DFT results

| compound | space group | case | method | remark | work function [eV] | experimental value |
|---|---|---|---|---|---|---|
| iron(III) tellurate | P4₂/mnm | (001) face, 4.5-Å-thick slab | PBE | not the ground state | 5.68 | - |
| TaMoSe4 | Cm | sheet, 2 layers | LDA | - | 5.70 | - |
| C₂NbTi | R-3m | (10-10) face, 3.6-Å-thick slab | r2SCAN | - | 3.54 | - |
| Ag₂HgSr | Cmcm | (001) face, 15.1-Å-thick slab | RPBE | - | 3.02 | - |
| CaZrBi2 | R-3m | (11-20) surface, 8.6 Å film | PBE | - | 3.80 | - |
| HfSe₄Ta | P2/m | two-dimensional crystal, 1 layer thick | PBE+D3(BJ) | - | 4.80 | - |
| Bi₂InSbTe₆ | - | V_Bi⁰ center (site 1 of 2) in a sheet, cell size N_atoms = 20 | HSE06 | - | 5.34 | - |
| vanadium(IV) selenide | P-3m1 | two-dimensional crystal, 2L | vdW-DF-cx | - | 5.14 | VSe2 (P-3m1): work function = 5 eV (film, 1 layer, 300 K, synchrotron photoemission) |
| CCOC | I4/mmm | (100) face, 7.6-Å-thick slab | AM05 | - | 4.82 | - |
| CSiTi₂ | P2₁/m | (100) face, 9.3-Å-thick slab | AM05 | - | 3.24 | - |
| elemental iron | Fm-3m | (111) face, 5.9-Å-thick slab | PBEsol | - | 5.36 | Fe (Im-3m): work function = 4.81 eV ((111) face) |
| Br₆OsRb₂ | Fm-3m | (111) face, 17.9-Å-thick slab | WC | - | 4.82 | - |
| Fe2P-type Pt2Ge | P-62m | (10-10) surface, 5.9 Å film | PBE | - | 5.08 | - |
| MnP-type palladium monogermanide | Pnma | (001) face, 6.3-Å-thick slab | PBEsol | - | 4.42 | - |
| ordered Ta₀.₅Nb₀.₅N | Imm2 | (010) face, 4.3-Å-thick slab | LDA | - | 5.07 | - |
| AsMnSbTi | P3m1 | (11-20) face, 3.7-Å-thick slab | PBE | - | 5.04 | - |